Simulation summary

We ran PET-MAD-S 1.6 (machine-learned potential) on Sc4InGaC2 (space group R-3m) and found that its volume is 18 Å³/atom. When CdHgSTe (space group R3m) (under biaxial strain of -1% in the (0001) plane) is calculated with SG4, the volume is 29 Å³/atom. When Pt₂Pd₃Co₄ (space group C2/m) is calculated with r2SCAN, the volume is 13 Å³/atom. In experiments on SnBa3O (Pm-3m), the volume is 32.34 Å³/atom (diffraction). When cubic antiperovskite SnBa₃O is calculated with rSCAN, the volume is 33 Å³/atom. When Cd3SbBr3 (space group Pm-3m) (-2.4% biaxial strain in the (111) plane) is calculated with PBEsol, the volume is 27 Å³/atom. As measured, unstrained InTe (Fm-3m) has a volume of 29.22 Å³/atom (diffraction). When tetragonal indium(II) telluride (space group I4/mcm) (under biaxial strain of -2.4% in the (100) plane) is calculated with r2SCAN, the volume is 32 Å³/atom. When Pb₄SnSe₅ (space group R3̄m) (under uniaxial strain of +1.2% in the [11̄00] direction) is calculated with r2SCAN, the volume is 29 Å³/atom. When Al₃B₃N₅Sb (space group Cm) is calculated with rev-vdW-DF2, the volume is 15 Å³/atom. When Sc4Fe (space group I4/m) (+3% uniaxial strain along [001]) is calculated with PBEsol, the volume is 20 Å³/atom. When HgAu₂SiSe₄ (space group Pmn2₁) is calculated with PBEsol, the volume is 25 Å³/atom. When Al₆Cu₂IrPt (space group P3m1) is calculated with r2SCAN, the volume is 15 Å³/atom. We ran r2SCAN on Pt₂Mg₄YSr (space group Amm2) and found that its volume is 23 Å³/atom. We ran MACE-MPA-0 (machine-learned potential) on SrLi₂O₂ (space group P3̄m1) and found that its volume is 12 Å³/atom. We ran PBEsol on SrAg2Pb2 (space group P4/nmm) and found that its volume is 27 Å³/atom. When Na₃SiH₇ (space group P4/mbm) is calculated with PET-MAD-S 1.6 (machine-learned potential), the volume is 10 Å³/atom. When Sn2SSe3 (space group C2/m) (C2/m order with 46% unlike pairs) is calculated with r²SCAN+D3(BJ)-ATM, the volume is 32 Å³/atom.